DFT results

- tetragonal Pb2SSe3Sn2 (I4/mmm, no. 139), at 1 GPa: r2SCAN meta-GGA volume 27.2 Å³ per atom
- orthorhombic Ru2Si (Pnma, no. 62), (100)-plane biaxial strain: +1%: DFT (PBEsol) volume 13.0 Å³ per atom
- Bi2S3Sc2SeTe2, 2D slab: DFT (PBEsol) (remark: doubtful) electron affinity 5.28 eV
- BiP (R3m): DFT (PBEsol) (remark: without LO-TO splitting) highest zone-center phonon 200 cm⁻¹
- 2H-gallium(II) sulfide, (0001)-plane biaxial strain: +1.5%: PBE+D3(BJ) volume 22.0 Å³ per atom; vs expt.: unstrained GaS (P63/mmc): volume = 21.57 Å³/atom (diffraction)
- monoclinic Cd3S3Se2Zn2 (Cm, no. 8): DFT (PBE) volume 25.2 Å³ per atom
- tetragonal O6Pb2RuTa (P4/mmm, no. 123): MACE-MPA-0 (machine-learned potential) lowest optical phonon at the zone centre (negative if imaginary) -63.70 cm⁻¹
- tetragonal O6Pb2RuTi (P4/mmm, no. 123): SevenNet-0 (machine-learned potential) elastic constant C44 67.58 GPa, Poisson's ratio (Hill average) 0.327, longitudinal speed of sound in a polycrystal 5.435 km/s, transverse speed of sound in a polycrystal 2.757 km/s, elastic Debye temperature 395.8 K
- cubic CoF6Ti (Fm-3m, no. 225): r2SCAN meta-GGA (remark: not the ground state; doubtful: the run may have ended in a false, metastable or unconverged electronic or spin state) calculated band gap 0.00 eV
- rhombohedral AgBiO2 (R-3m, no. 166): DFT (PBEsol) bulk modulus 98 GPa
- tetragonal PZT 50/50 (Pb2ZrTiO6) (P4mm, no. 99): r2SCAN meta-GGA (remark: doubtful: it includes the strain energy of another functional's geometry) energy relative to the Amm2 structure -12.45 meV/atom
- rhombohedral InN4ScY2 (R3m, no. 160), (0001)-plane biaxial strain: -3%: DFT (PBEsol) electron effective mass 0.33 electron masses
- B2 InPd, -3% [110] uniaxial strain: DFT (PBE) volume 18.0 Å³ per atom
- wurtzite aluminum nitride: SevenNet-l3i5 (machine-learned potential) (remark: without LO-TO splitting) highest zone-center phonon 729 cm⁻¹; vs expt.: AlN (F-43m): highest zone-centre phonon = 646 cm⁻¹ (film, infrared spectroscopic ellipsometry)
- monoclinic GeN8Si4Sn (Pm, no. 6): DFT (PBE) (remark: doubtful) formation energy -0.60 eV per atom
- hexagonal AlCo2Ni (P-6m2, no. 187): MACE-MPA-0 (machine-learned potential) formation energy -0.07 eV per atom
- Sr2SnRuO6 (C2/m): DFT (PBE) density of states within about 0.2 eV of the Fermi level 0.494 states/eV per atom, spin polarisation near the Fermi level -99.78 %, largest spin moment on one atom 1.383 μB
- cubic tin(II) fluoride (SnF2) (Fm-3m, no. 225): GW (G₀W₀@PBE) calculated smallest direct gap 5.104 eV
- ZnSiN2 (P3m1): PBE+D2 lowest optical phonon at the zone centre (negative if imaginary) 161.9 cm⁻¹
- WMoS4, sheet, +1.5% uniaxial strain in its plane, at right angles to a shortest lattice vector: GLLB-SC calculated smallest direct gap 2.383 eV
- monoclinic Cd2F8KSc (Cm, no. 8): DFT (PBE) electron effective mass 0.70 electron masses
- tetragonal Cu2GaInSe4 (I-4, no. 82), (001)-plane biaxial strain: -3%: DFT (PBE) energy relative to the unstrained cell 9.710 meV/atom, mean in-plane stress, positive in tension -2.159 GPa
- trigonal MnOSZn (P3m1, no. 156): SevenNet-l3i5 (machine-learned potential) shear modulus (Hill average) 18.28 GPa, Young's modulus (Hill average) 50.77 GPa, elastic constant C11 125.7 GPa, elastic constant C12 80.41 GPa, elastic constant C13 51.74 GPa, elastic constant C33 90.21 GPa
- GeSb2Se2Te2, sheet, on the lattice of SnSb2Se2Te2: DFT-LDA (remark: doubtful) work function 5.39 eV